First-principles data

Task: estimate the HSEsol result for monoclinic CuF2 [P21/c].
Answer: volume per atom 11 Å³/atom
Experiment gives it a volume of 11.57 Å³/atom (diffraction).

Task: estimate the r2SCAN result for sillenite-type TiBi12O20.
Answer: volume per atom 16 Å³/atom
In experiments on it, the volume is 16.09 Å³/atom (293 K, diffraction).

Q: What does PBEsol give for tetragonal AuHf [No. 129]?
A: The volume per atom is 19 Å³/atom.

Q: What does PET-OMat (a learned potential that was trained on PBE), at its own relaxed structure and not DFT's give for monoclinic LiBO2?
A: The volume per atom is 10 Å³/atom.
When it is measured, the volume is 9.26 Å³/atom (diffraction).

Q: What does PET-OMat (a learned potential that was trained on PBE), at its own relaxed structure and not DFT's give for monoclinic B4C [No. 8]?
A: The volume per atom is 7 Å³/atom.

Task: estimate the BEEF-vdW result for L10 RhTi.
Answer: volume per atom 15 Å³/atom
In the lab, it shows a volume of 14.60 Å³/atom (diffraction).

Task: estimate the rev-vdW-DF2 result for hexagonal Cu2La [No. 191].
Answer: volume per atom 20 Å³/atom
Measurements on it find a volume of 20.81 Å³/atom (diffraction).

Q: What does BEEF-vdW give for B6O [R-3m]?
A: The volume per atom is 7 Å³/atom.
Measurements on it find a volume of 7.37 Å³/atom (diffraction).